First-principles data

1. alpha-BeCl2, point defect Br_Cl, 1 in 20: r²SCAN+D4 (remark: doubtful: it includes the strain energy of another functional's geometry) substitution energy 0.53 eV
2. Ca2Sc2CP2 (P-6m2), point defect Ge_P, 25% Ge: LDA density of states within about 0.4 eV of the Fermi level 0.297 states/eV per atom
3. PbBi intermetallic (Fm-3m), (001)-oriented surface, 12.8 Å film: GGA-PBEsol mean distance to the nearest neighbour 3.131 Å, distance between the film's outermost nuclei 10.74 Å, shortest distance between two atoms 3.105 Å
4. SnSiO4 (Cmmm): GGA-PBEsol formation energy -2.12 eV/atom
5. GaAlO3 (Cm), Ge substituting for Al (6-fold site), 1 in 6: GGA-PBEsol calculated widest gap near the Fermi level 2.448 eV, calculated gap between filled and empty levels 0.000 eV; vs experiment: GaAlO3 (alloy, R-3c): band gap 6.45 eV (film, XPS energy-loss onset)
6. ordered TiSi0.5Ge0.5 (P21/m), point defect Zr_Ti (site 1 of 4), 1 in 16: r²SCAN density of states within about 0.4 eV of the Fermi level 0.414 states/eV per atom
7. NbRu2Al (Fm-3m), neutral Nb-on-Ru antisite, 32-atom cell, from the pure elements: PET-MAD-S 1.6 (machine-learned potential) formation energy 2.36 eV
8. magnesium aluminum nitride MgAl2N2 (R-3m): GGA-PBE calculated band gap 0.72 eV
9. iridium bromide IrBr3 (C2/m), 2D form, 1 layer: PBE+D3(BJ) calculated smallest direct gap 1.800 eV
10. Cd5Se3Te2 (Imm2): bond-order (force field) volume 30.0 Å³/atom
11. zincblende CdO, (110)-oriented surface, 7.3 Å film: r²SCAN+D4 electron affinity 5.01 eV
12. Si2C (Fd-3m), (001)-oriented surface, 4.0 Å film: non-SCC DFTB (tight binding) surface energy 0.53 J/m2